First-principles data

Formula	Symmetry	Case	Method	Remark	Result	observed
ordered Y$_{3}$Sc$_{0.5}$Al$_{0.5}$N$_{4}$	R-3m, No. 166	-	DFT (PBEsol)	-	mean atomic volume 13.2 Å³/atom	-
cotunnite strontium fluoride	-	+3.6% [001]/[010] shear strain	PBE0@PBE	-	calculated band gap 9.88 eV	-
TiFePdSi$_{2}$	I-4m2, No. 119	-	DFT (PBE)	-	formation energy per atom -0.46 eV/atom	-
ScB2N3	Cmc21	-	DFT (PBEsol)	-	formation energy per atom -1.10 eV/atom	-
CaCdTe$_{2}$Se$_{8}$	I-4, No. 82	P = 4 GPa	DFT (PBEsol)	-	density of electronic states g(E) within roughly 0.4 eV on either side of the Fermi level 0.461 states/eV per atom	-
ordered Sn$_{0.5}$Ge$_{0.5}$S$_{0.25}$Se$_{0.75}$	Pm, No. 6	biaxially strained by +1.5% in the (001) plane	r2SCAN+rVV10	-	length of lattice vector a 9.207 Å; b-axis lattice constant 3.975 Å; cell parameter along the c axis 11.07 Å; density 5.340 g cm⁻³; mean nearest-neighbour distance 2.585 Å; minimum first-shell distance around Ge 2.414 Å	-
Y$_{2}$Al$_{3}$BN$_{6}$	Cm, No. 8	-	r2SCAN meta-GGA	doubtful	electron effective mass m* 0.54 mₑ	-
GeSi$_{8}$C$_{3}$	Cm, No. 8	uniaxial [001] strain of +2%	rev-vdW-DF2	-	mean atomic volume 16.4 Å³/atom	-
ordered Ta$_{0.5}$Nb$_{0.5}$C	P-6m2, No. 187	biaxially strained by -1.6% in the (0001) plane	DFT (PBE)	-	density of electronic states g(E) within roughly 0.2 eV on either side of the Fermi level 0.791 states/eV per atom; ⟨v$_{F}$⟩ 3.472 10⁵ m/s; energy difference ΔE with respect to the unstrained lattice 11.86 meV per atom; mean in-plane normal stress in the tension-positive convention -10.29 GPa	-
Cd2Zn3SeTe4	R3m	-2.4% uniaxial strain along [1-100]	DFT (PBEsol)	-	mean atomic volume 28.9 Å³/atom	-
defect chalcopyrite HgIn$_{2}$Te$_{4}$	I-4, No. 82	-	DFT (PBEsol)	-	mean atomic volume 34.3 Å³/atom	volume = 33.81 Å³/atom (diffraction)
cobalt	Fm-3m, No. 225	-	r2SCAN meta-GGA	-	net spin moment 1.82 μ_B/atom	saturation moment per atom = 1.7 μB (fcc, approximate value)